Formula & Space group & Method & K0 [GPa] & experiment \\
\hline
ZrGe2 & Cmcm, orthorhombic & r2SCAN & 117 & - \\
Y6Ca2SbSe7 & P6_3/mmc, hexagonal & r2SCAN & 70 & - \\
Al2SiSeS4 & Imm2, orthorhombic & r2SCAN & 37 & - \\
ThIrSb & F-43m & r2SCAN & 129 & - \\
V2TaTiO5N & P1, triclinic & r2SCAN+U & 183 & - \\
Ba2SbI & R-3m, rhombohedral & r2SCAN+rVV10 & 24 & - \\
AlIrSe3 & R-3 & r2SCAN+rVV10 & 109 & - \\
rutile-type ZrO2 & - & PBEsol & 210 & ZrO2 (P21/c): bulk modulus 159 GPa (powder, 298 K, synchrotron X-ray diffraction under hydrostatic pressure) \\
AlInP2 & P-4m2, tetragonal & r2SCAN+rVV10 & 81 & - \\
MnNi3O6 & R3, rhombohedral & r2SCAN+U & 211 & - \\
Al2SmC2 & P6_3/mmc, hexagonal & r2SCAN & 151 & - \\
HfSc4N5 & I4/m, tetragonal & PBEsol & 228 & - \\
VMnKO4 & R-3, rhombohedral & r2SCAN+U & 59 & - \\
ScAgSe2 & P-3m1, trigonal & r2SCAN & 69 & - \\
ULi3F6 & P4/nmm, tetragonal & r2SCAN+U & 77 & - \\
Hf2KSbS6 & C2/m, monoclinic & r2SCAN+rVV10 & 29 & - \\
AlOF & Pmn2_1, orthorhombic & r2SCAN & 154 & - \\
PHF4 & Cmcm, orthorhombic & r2SCAN+rVV10 & 14 & - \\
ScZrTc4 & F-43m & r2SCAN & 214 & - \\
Ag2CaGeTe4 & I-42m, tetragonal & r2SCAN & 35 & - \\
Mn2Sb2O7 & P3_1, trigonal & r2SCAN+U & 132 & - \\
Mn4Ga3Ge & I4/mmm & r2SCAN & 96 & - \\
Sc2NF2 & P-3m1, trigonal & r2SCAN & 65 & - \\
TiO2 & C2/m, monoclinic & r2SCAN & 106 & TiO2 (tetragonal): bulk modulus 206 GPa (293 K, polycrystal average from single-crystal data) \\
Hg2K2Sb2Te5Se & Pmn2_1, orthorhombic & r2SCAN & 13 & - \\
Co2P & Fm-3m, cubic & r2SCAN & 244 & - \\
KTlIn2TeSe3 & C2 & r2SCAN+rVV10 & 27 & - \\
Mo2Rb2O7 & P-3m1, trigonal & r2SCAN & 17 & - \\
V2PbO5 & Pmmn, orthorhombic & r2SCAN+U & 61 & - \\
Cr3V5Ta4 & P-6m2, hexagonal & r2SCAN & 227 & - \\
CrCoGa2 & P21/c & r2SCAN & 115 & - \\
Mg2AuGa8 & P4/mmm & r2SCAN & 62 & - \\